Computed values

PBE run on Ge2N2O (Cmc21, orthorhombic), (010) surface plane, 5.8 Å film finished: computed band gap = 1.50 eV
HSE06@PBE run on Ca2NBr (R-3m) finished: computed band gap = 3.75 eV
r2SCAN run on CGeSi2 (R3m, rhombohedral), (11-20) surface plane, 10.0 Å film finished: computed band gap = 0.00 eV
PBEsol run on In2AlSb3 (P3m1), (11-20) surface, 4.5 Å film finished: computed band gap = 1.17 eV
r2SCAN+D4 run on Al2AsP (R3m, rhombohedral), (11-20) surface plane, 7.9 Å film finished: computed band gap = 1.55 eV
HSE06@PBE run on BiSbSe2Te (P2/m, monoclinic) finished: computed band gap = 0.69 eV [experiment: BiSbSe2Te (alloy, R-3m): band gap = 0.16 eV (300 K, onset of infrared transmittance)]
PBEsol run on wurtzite gallium monophosphide (P63mc, hexagonal), (11-20) surface plane, 7.6 Å film finished: computed band gap = 1.71 eV [experiment: GaP (P63mc): band gap = 2.19 eV (nanostructure, film, 10 K, photoluminescence excitation)]
LDA run on K2Au2GeSe4 (Fddd), (010) surface, 7.0 Å film finished: computed band gap = 1.86 eV
WC run on TiSn3S4Se4 (C2/m) finished: computed band gap = 0.00 eV
HSE06@PBE run on ferroelectric LiTaO3 (R3c) finished: computed band gap = 5.66 eV [experiment: band gap = 4.8 eV]
r2SCAN run on CdHgTe2 (cadmium mercury telluride) (P3m1, trigonal), (11-20) surface plane, 9.2 Å film finished: computed band gap = 1.46 eV
HSE06@PBE run on tin(II) oxide (Pmn21, orthorhombic), isolated sheet, 1 layer finished: computed band gap = 3.35 eV [experiment: SnO (P4/nmm): optical gap = 4.2 eV (nanostructure, 1 layer, electron energy-loss onset)]
rSCAN run on GeSiSn (Cm, monoclinic) finished: computed band gap = 0.33 eV
r2SCAN run on intermetallic RhPt (R-3m, rhombohedral), (10-10) surface plane, 5.5 Å film finished: computed band gap = 0.00 eV
WC run on cubic Laves phase Pd2Sr (Fd-3m, cubic) finished: computed band gap = 0.00 eV
HSE03 run on rock-salt ScN (Fm-3m), (001) surface, 6.8 Å film finished: computed band gap = 1.01 eV [experiment: bulk ScN (rock salt, Fm-3m): band gap = 1.2 eV (ARPES)]
HSE06@PBE run on NaLiNb2O6 (sodium lithium niobium oxide) (R3, rhombohedral) finished: computed band gap = 5.14 eV
HSE06@PBE run on zinc(II) fluoride, film with its surfaces parallel to the (001) planes, about 8 Å thick finished: computed band gap = 5.99 eV
PBEsol run on intermetallic MgAg2, film with its surfaces parallel to the (001) planes, about 10 Å thick ({0001} on the underlying hexagonal axes), with Hg for the outermost Ag finished: computed band gap = 0.00 eV
r2SCAN run on intermetallic Cu2MnSn (Cmcm, orthorhombic), (001) surface plane, 8.6 Å film finished: computed band gap = 0.00 eV
PBEsol+D3(BJ) run on RbLaF4 (rubidium lanthanum fluoride) (R-3m, rhombohedral), (11-20) surface plane, 6.2 Å film finished: computed band gap = 5.98 eV
HSEsol run on lead zirconate titanate 50/50 (Amm2, orthorhombic), (010) surface plane, 12.0 Å film finished: computed band gap = 3.43 eV
LDA run on bismuth(III) bromide (C2/m, monoclinic) finished: computed band gap = 2.51 eV
HSE06 run on alpha-PbO2-type titanium(IV) oxide finished: computed band gap = 4.11 eV [experiment: TiO2 (Pbcn): optical gap = 3.18 eV (nanostructure, roughly, taken as an indirect gap, at an unstated temperature, by EELS and diffuse reflectance, on a nanocrystalline powder)]
PBE0@PBE run on Pb3SnO4 (lead tin oxide) (Pm, monoclinic) finished: computed band gap = 3.00 eV
PW91 run on CuGaS2 (Pmn21), (100) surface, 7.5 Å film finished: computed band gap = 1.38 eV [experiment: bulk CuGaS2 (I-42d): band gap = 2.43 eV]
PBEsol run on In3AlGaP5 (indium aluminum gallium phosphide) (Cm, monoclinic), (010) surface plane, 8.1 Å film finished: computed band gap = 1.24 eV
PBE run on Li2CuW2O8 (P-1) (remark: doubtful) finished: computed band gap = 0.57 eV
r2SCAN run on wurtzite magnesium selenide, (11-20) surface plane, 8.4 Å film finished: computed band gap = 3.54 eV [experiment: bulk MgSe (zincblende, F-43m): band gap = 4.0 eV]
B3LYP run on HfZrTi2O8 (Pm) finished: computed band gap = 4.61 eV
HSE06@PBE run on InGaS2 (R3m), sheet, 2 layers finished: computed band gap = 2.25 eV
PW91 run on hcp Al (P63/mmc), (10-10) surface, 19.7 Å film finished: computed band gap = 0.00 eV [experiment: bulk Al (Fm-3m): band gap = 0 eV (a metal, no gap)]